- Cd2ZnSe3 (Imm2): DFT-HSE06 calculated least direct gap 1.65 eV, density 5.42 g/cm³, energy above competing phases 8 meV/atom; vs measured: Cd2ZnSe3 (alloy, P63mc): band gap 1.99 eV (295 K, photoluminescence)
- orthorhombic Hg2CdTe2Se (Cmc2_1): DFT-HSE06 calculated least direct gap 0.48 eV
- orthorhombic CaLu2ZrN4 (Cmmm): r²SCANh calculated least direct gap 1.10 eV, calculated band gap with spin-orbit coupling 0.99 eV, density 8.41 g/cm³, energy above competing phases 5 meV/atom
- cubic IrAsTe (P2_13): DFT-HSE06 calculated least direct gap 2.00 eV, calculated band gap with spin-orbit coupling 1.40 eV
- orthorhombic calcium titanium oxide: DFT-HSE06 calculated least direct gap 3.94 eV; vs measured: smallest direct gap 3.5 eV (orthorhombic perovskite, Gamma-Gamma, approximate)
- skippenite (Bi2TeSe2) (R-3m): DFT-HSE06 calculated least direct gap 1.25 eV; vs measured: Bi2TeSe2 (alloy, R-3m): band gap 0.25 eV (ARPES at 10-80 K)
- orthorhombic-I zirconium oxide: DFT-HSE06 calculated least direct gap 5.52 eV, calculated band gap with spin-orbit coupling 5.38 eV; vs measured: ZrO2 (monoclinic, P21/c): smallest direct gap 5.3 eV (electron energy loss spectroscopy); ZrO2 (phase not stated): band gap 5.8 eV (indirect)
- tetragonal Ba5OS4 (I4): DFT-HSE06 calculated least direct gap 3.34 eV, calculated band gap with spin-orbit coupling 3.20 eV
- Zn2V4O9 (P-1): r²SCAN+U calculated least direct gap 0.19 eV
- MgHg2ZnTe4 (I-4): DFT-HSE06 calculated least direct gap 1.33 eV
- BiGaO3 (Pcca): DFT-r2SCAN calculated least direct gap 2.47 eV
- tetragonal MgCdS2 (P-4m2): DFT-HSE06 calculated least direct gap 3.15 eV, density 3.47 g/cm³, energy above competing phases 13 meV/atom
- cubic BaSrZnWO6 (F-43m): DFT-HSE06 calculated least direct gap 4.59 eV; vs measured: BaSrZnWO6 (Fm-3m): band gap 3.5 eV (powder, 295 K, diffuse reflectance)
- chalcopyrite copper gallium selenide: DFT-HSE06 calculated least direct gap 1.34 eV, calculated band gap with spin-orbit coupling 1.27 eV; vs measured: band gap 1.63 eV, band gap 1.63 eV (chalcopyrite, 298 K)
- δ-uranyl oxide: DFT-HSE06 calculated least direct gap 3.59 eV; vs measured: UO3 (P21): band gap 2.17 eV (experimental value quoted from Idriss)
- tetragonal barium tritelluride (P-42_1m): DFT-HSE06 calculated least direct gap 1.60 eV
- wurtzite InP (P63mc): HSE06+D3 calculated least direct gap 1.67 eV, calculated band gap with spin-orbit coupling 1.63 eV, density 4.89 g/cm³, energy above competing phases 6 meV/atom; vs measured: InP (P63mc): band gap 1.42 eV (nanostructure, 300 K, photoluminescence); InP (zincblende, F-43m): density 4810 kg/m³ (298 K)
- cubic Zn4SeS3 (P-43m): DFT-HSE06 calculated least direct gap 3.08 eV, calculated band gap with spin-orbit coupling 3.02 eV
- perovskite cadmium metastannate: DFT-HSE06 calculated least direct gap 2.56 eV, calculated band gap with spin-orbit coupling 2.56 eV; vs measured: band gap 3.0 eV (powder), optical gap 3.0 eV (at an unstated temperature)
- rhombohedral Th3AsN3 (R-3): DFT-HSE06 calculated least direct gap 1.09 eV, calculated band gap with spin-orbit coupling 1.00 eV
- AgCdAlTe3 (Cm): DFT-HSE06 calculated least direct gap 1.34 eV
- Sr2Zn3As2O2 (I4/mmm): DFT-HSE06 calculated least direct gap 1.57 eV, calculated band gap with spin-orbit coupling 1.41 eV, density 5.76 g/cm³, energy above competing phases 4 meV/atom
- orthorhombic CaMg3O4 (Cmmm): r²SCAN0 calculated least direct gap 7.27 eV, density 3.57 g/cm³, energy above competing phases 106 meV/atom
- SmGeO (R-3m): DFT-HSE06 (remark: 4f levels left out) calculated least direct gap 1.84 eV, calculated band gap with spin-orbit coupling 1.21 eV